{"formula": "LiAlS2", "sg": "P3m1", "xc": "HSE06@PBE", "calculated direct gap Eg,dir [eV]": 2.627}
{"formula": "FeNiB2 (010)", "sg": "P21/m", "case": "t_film = 7.5 Å", "xc": "DFT (PBE)", "remark": "doubtful: the gap is so narrow that the bands may be crossed or inverted", "calculated direct gap Eg,dir [eV]": 0.195}
{"formula": "CsI", "case": "(001) slab, around 12 Å in thickness", "xc": "revPBE", "calculated direct gap Eg,dir [eV]": 4.141}
{"formula": "ordered GeS0.5Se0.5", "sg": "P21/m", "case": "freestanding sheet, 2-layer", "xc": "HSE06@PBE", "calculated direct gap Eg,dir [eV]": 1.835, "measured": "bulk GeS0.5Se0.5 (alloy, Pnma): smallest direct gap 1.38 eV (polarised absorption and photoreflectance)"}
{"formula": "InAlP2", "sg": "P-4m2", "case": "(100) surface, 18.0 Å film", "xc": "HSE06@PBE", "calculated direct gap Eg,dir [eV]": 2.242, "measured": "In0.5Al0.5P (zincblende random alloy, F-43m): smallest direct gap 2.6 eV (film, low-temperature optical absorption)"}
{"formula": "Sb2SSeTe", "sg": "R3m", "case": "freestanding sheet, 2-layer", "xc": "DFT-LDA", "calculated direct gap Eg,dir [eV]": 0.479}
{"formula": "ordered In0.4Al0.6P (100)", "sg": "Imm2", "case": "t_film = 8.0 Å", "xc": "hybrid DFT (HSE06)", "calculated direct gap Eg,dir [eV]": 2.199}
{"formula": "alpha-MgH2 (100)", "sg": "P42/mnm", "case": "t_film = 6.8 Å", "xc": "HSE06@PBE", "calculated direct gap Eg,dir [eV]": 4.604}
{"formula": "orthorhombic MgGeN2", "sg": "Pna21", "case": "(010) surface, 16.6 Å film", "xc": "PBE+D3", "calculated direct gap Eg,dir [eV]": 2.337, "measured": "MgGeN2 (Pna21): band gap 4.28 eV (film, optical transmittance)"}
{"formula": "CsSrBr3 (100)", "sg": "Pnma", "case": "t_film = 8.4 Å", "xc": "revPBE+D3(BJ)", "calculated direct gap Eg,dir [eV]": 4.310}
{"formula": "ScInO3 (11-20)", "sg": "R-3", "case": "t_film = 10.7 Å", "xc": "hybrid DFT (HSE06)", "calculated direct gap Eg,dir [eV]": 3.958}
{"formula": "In2GaNAs2 (100)", "sg": "Imm2", "case": "t_film = 7.8 Å", "xc": "DFT (r2SCAN)", "calculated direct gap Eg,dir [eV]": 0.985}
{"formula": "CsBiF6", "sg": "R-3", "xc": "r2SCAN+D3(BJ)", "calculated direct gap Eg,dir [eV]": 4.019}
{"formula": "CdZnS2", "sg": "R3m", "case": "(11-20) surface, 5.9 Å film", "xc": "HSE06@PBE", "calculated direct gap Eg,dir [eV]": 3.075}
{"formula": "SnCdSSe", "sg": "R3m", "case": "freestanding sheet, 3-layer", "xc": "rev-vdW-DF2", "calculated direct gap Eg,dir [eV]": 0.683}
{"formula": "wurtzite CdTe (10-10)", "sg": "P63mc", "case": "t_film = 12.1 Å", "xc": "revPBE", "calculated direct gap Eg,dir [eV]": 1.359, "measured": "CdTe (P63mc): band gap 1.47 eV (film, UV-Vis absorption)"}